First-principles data

Formula, Symmetry, System, Method, Remark, Result, observed
Fe8Co7Ni intermetallic, "P4/mmm, #123", under biaxial strain of +1% in the (001) plane, vdW-DF-cx, -, density of states within about 0.4 eV of the Fermi level 0.823 states/eV per atom; spin polarisation near the Fermi level -60.09 %; largest spin moment on one atom 2.850 μB, -
MgTi4O8 (magnesium titanium oxide), "R-3m, #166", -, DFT-PBE, -, density of states within about 0.4 eV of the Fermi level 0.336 states/eV per atom, -
Ti3Hf2CrN6 (titanium hafnium chromium nitride), "P-6, #174", -, DFT-PBE, -, density of states within about 0.4 eV of the Fermi level 0.503 states/eV per atom, -
BaFe2Se3 (barium iron selenide), "Cmcm, #63", -, AM05, -, density of states within about 0.4 eV of the Fermi level 0.684 states/eV per atom, -
InSc5N5Sb, P3m1, -, DFT (LDA), -, density of states within about 0.4 eV of the Fermi level 0.187 states/eV per atom, -
TaV5N6 (tantalum vanadium nitride), "P-6m2, #187", -, vdW-DF-cx, -, density of states within about 0.4 eV of the Fermi level 0.178 states/eV per atom, -
CHfN2Ti2, "P3m1, #156", "under uniaxial strain of +3% in the [0001] direction, other dimensions fixed", DFT-PBE, -, "density of states within about 0.4 eV of the Fermi level 0.358 states/eV per atom; energy relative to the unstrained cell 13.37 meV/atom; uniaxial stress, positive in tension 13.23 GPa", -
delta3-MoN, -, under biaxial strain of -0.8% in the (0001) plane, DFT (r2SCAN), -, "density of states within about 0.4 eV of the Fermi level 0.365 states/eV per atom; energy relative to the unstrained cell 2.717 meV/atom; mean in-plane stress, positive in tension -5.112 GPa", -
YSc6N7 (yttrium scandium nitride), "R-3m, #166", under biaxial strain of -1.5% in the (0001) plane, DFT (LDA), -, density of states within about 0.4 eV of the Fermi level 0.048 states/eV per atom, -
Al4AsGa4N7, "Pm, #6", external pressure of 3 GPa, PBE+D3, -, density of states within about 0.4 eV of the Fermi level 0.054 states/eV per atom, -
Au2CuSn3, Cm, -, DFT-PBEsol, doubtful, density of states within about 0.4 eV of the Fermi level 0.375 states/eV per atom, -
PdCu7In4 intermetallic, "P-3m1, #164", "under uniaxial strain of +1% in the [11-20] direction, other dimensions fixed", DFT (r2SCAN), -, density of states within about 0.4 eV of the Fermi level 0.220 states/eV per atom, -
Pb3Ge13 (lead germanide), "P3m1, #156", +1.5% [1-100]/[0001] shear strain, LAK, -, density of states within about 0.4 eV of the Fermi level 0.128 states/eV per atom, -
TaSi2C3, Cm, -, optB88-vdW, -, density of states within about 0.4 eV of the Fermi level 0.284 states/eV per atom, -
HfVN2, P4/mmm, spins ferromagnetic, DFT (r2SCAN), -, density of states within about 0.4 eV of the Fermi level 0.394 states/eV per atom; spin polarisation near the Fermi level 49.52 %; largest spin moment on one atom 1.884 μB, -
CSi3Y5, "P63/mcm, #193", uniaxially strained by +3.6% along [1-100], DFT (r2SCAN), "doubtful: the average over energy may be far from the value at the Fermi level itself, and can even change the other way", density of states within about 0.4 eV of the Fermi level 0.501 states/eV per atom, -
CaCdCoAs2 (calcium cadmium cobalt arsenide), "I-4m2, #119", -, DFT-PBEsol, -, density of states within about 0.4 eV of the Fermi level 0.831 states/eV per atom; largest spin moment on one atom 1.338 μB, -
Ti5HfCN5, Cm, +1% uniaxial strain along [100], DFT-PBE, -, "density of states within about 0.4 eV of the Fermi level 0.367 states/eV per atom; energy relative to the unstrained cell 1.385 meV/atom; uniaxial stress, positive in tension 4.566 GPa", -
Zr6NbN7, R-3m, -, AM05, -, density of states within about 0.4 eV of the Fermi level 0.328 states/eV per atom, -
MoO2, Fd-3m, -, DFT (LDA), -, density of states within about 0.4 eV of the Fermi level 0.649 states/eV per atom, -
MnFe2Ni9 intermetallic, "P4/mmm, #123", "+3% equibiaxial strain in (110), other strain components zero", revPBE, -, density of states within about 0.4 eV of the Fermi level 0.805 states/eV per atom; spin polarisation near the Fermi level -41.55 %; largest spin moment on one atom 3.315 μB, -
Zr4Hf3N7 (zirconium hafnium nitride), "C2/m, #12", -, WC, -, density of states within about 0.4 eV of the Fermi level 0.298 states/eV per atom, -
NiPtCd2Al8 intermetallic, "P2/m, #10", -, DFT (r2SCAN), -, density of states within about 0.4 eV of the Fermi level 0.291 states/eV per atom, -
ordered Zr5Al0.5Ga0.5Pb3, "P-31m, #162", at the lattice parameters of Zr10AlGaSn6, DFT-PBEsol, -, density of states within about 0.4 eV of the Fermi level 0.587 states/eV per atom, -
Ba2LaCu3O7 (barium lanthanum copper oxide), "Pmmm, #47", under biaxial strain of -2% in the (001) plane, DFT (r2SCAN), -, "density of states within about 0.4 eV of the Fermi level 0.294 states/eV per atom; mean in-plane stress, positive in tension -6.095 GPa", -
orthorhombic B2Os, "Pmmn, #59", -, DFT (r2SCAN), -, density of states within about 0.4 eV of the Fermi level 0.200 states/eV per atom; melting point 2144 K, melting point 2140 K (roughly)
Al5ZnO8 (aluminum zinc oxide), "F-43m, #216", -, vdW-DF-C09, -, density of states within about 0.4 eV of the Fermi level 0.088 states/eV per atom, -
TiMo2NbS8 (titanium molybdenum niobium sulfide), "P3m1, #156", "+2% equibiaxial strain in (0001), other strain components zero", vdW-DF-C09, -, density of states within about 0.4 eV of the Fermi level 0.301 states/eV per atom, -
In5AlSb6 (indium aluminum antimonide), "Immm, #71", -, DFT-PBEsol, -, density of states within about 0.4 eV of the Fermi level 0.479 states/eV per atom, -
TiMo4Cr3N8 (titanium molybdenum chromium nitride), "P3m1, #156", external pressure of 6 GPa, optB86b-vdW, -, density of states within about 0.4 eV of the Fermi level 0.555 states/eV per atom, -
CMoSZr, "P-6m2, #187", "P-6m2-ordered, unlike-pair fraction 0%", DFT-PBEsol, -, density of states within about 0.4 eV of the Fermi level 0.526 states/eV per atom; energy relative to the P-6m2 order with 100% unlike pairs 40.27 meV/atom, -
HfMoSi, Pnma, -, AM05, -, density of states within about 0.4 eV of the Fermi level 0.431 states/eV per atom, -